Computed values

compound; space group; system; theory; average volume per atom [Å^3/atom]; measured
intermetallic PtAuSn4; P4/mmm; -; LDA; 23.4; -
In3AlN2P2; Amm2; -; PET-OMAD-S (machine-learned potential); 18.6; -
Fe3Ni5; P2/m; -; HSE06; 11.6; -
Sr3Sc2O5S; P4/mmm; under biaxial strain of +0.75% in the (001) plane; PBEsol; 16.0; -
intermetallic ScPdAg; Fmm2; -; PET-MAD-S 1.6 (machine-learned potential); 17.6; -
intermetallic FePt; Pmma; -; EAM (force field); 12.7; FePt (P4/mmm): volume 13.70 Å³/atom (diffraction)
MgCd2PbSSe3; Pm; -; optB88-vdW; 28.9; -
CdHgTe2; R3m; -; Stillinger-Weber (force field); 33.8; -
rhombohedral Bi; R-3m; -1.5% uniaxial strain along [1-100]; PBEsol; 34.3; unstrained Bi (R-3m): volume 35.39 Å³/atom (diffraction)
Li6SbAs; P-3m1; superlattice with a 2 + 2 repeat; r²SCAN; 18.0; -
lanthanum molybdenum nitride (LaMoN3); Cmcm; -; r²SCAN; 15.2; -
strontium indium gallium silicide (Sr4InGa5Si2); Imm2; -; PBEsol; 25.0; -
strontium calcium ruthenium hydride (SrCaRuH6); F-43m; -; LDA; 10.6; -
BaRuTe; P-6m2; -; PET-OMat-S (machine-learned potential); 29.6; -
InGeTe2; R-3m; +1.5% biaxial strain in the (0001) plane; PBEsol; 27.7; -
TlGe2Sb; I-42d; -; r²SCAN; 30.2; -